DFT results

formula & space group & system & experiment & method & remark & result \\
\hline
SrCa$_{2}$F$_{6}$ & I4/mmm, tetragonal & - & - & PBE0 & - & calculated band gap 9.7 eV \\
NiCu2Zn & P4/mmm & - & volume = 12.01 Å³/atom (diffraction) & DFT-PBEsol & - & average volume per atom 11 Å³/atom \\
TiVO$_{4}$ & I-4m2, tetragonal & +0.75% isotropic strain within the (001) plane & - & DFT (LDA) & - & cell length a 3.749 Å; unit-cell parameter c 9.116 Å; crystallographic density D$_{x}$ 4.220 g/cm3; mean nearest-neighbour (NN) spacing 1.901 Å; d$_{min}$(Ti–first shell) 1.912 Å; longest Ti–neighbour distance in the first coordination sphere 1.983 Å \\
ordered Cs$_{0.5}$Rb$_{0.5}$H & P4/mmm, tetragonal & - & - & DFT (r2SCAN) & - & effective mass of electrons 0.49 m₀ \\
CsRbHfF6 & P3m1 & - & - & WC & - & E$_{form}$ -3.7 eV atom⁻¹ \\
LaFe$_{3}$B$_{4}$O$_{12}$ & R32, rhombohedral & +1.5% isotropic strain within the (0001) plane & - & DFT (r2SCAN) & not the ground state & maximum spin magnetic moment on a single atom 4.189 μ_B; strain energy E$_{s}$ 5.061 meV per atom; mean in-plane normal stress in the tension-positive convention 5.498 GPa \\
LaPd$_{2}$In & P6$_{3}$/mmc, hexagonal & - & - & DFT-PBEsol & doubtful: the average over energy may be far from the value at the Fermi level itself, and can even change the other way & density of states within about 0.2 eV of the Fermi energy 0.526 states/eV per atom \\
La$_{2}$AgCuSi$_{2}$ & P-6m2, hexagonal & - & - & DFT-PBEsol & - & density of states within about 0.2 eV of the Fermi energy 0.649 states/eV per atom \\
TiVCu$_{2}$ & Pmm2, orthorhombic & - & - & DFT (r2SCAN) & doubtful: it includes the strain energy of another functional's geometry & E$_{form}$ 0.2 eV atom⁻¹ \\
NbSnS$_{2}$Se$_{2}$ & - & 2D form, same cell size and shape as VSnS$_{2}$Se$_{2}$ & - & DFT-PBE & doubtful & vacuum work function 5.3 eV \\
ordered Rb$_{0.5}$K$_{0.5}$Cl & P4/mmm, tetragonal & uniaxial strain ∥ [100]: +1.5% & - & PBE+D3(BJ) & - & static ε$_{r}$ 5 \\
Hf$_{2}$WTaO$_{8}$ & Cmmm, orthorhombic & -2% isotropic strain within the (001) plane & - & DFT (LDA) & - & average volume per atom 12 Å³/atom \\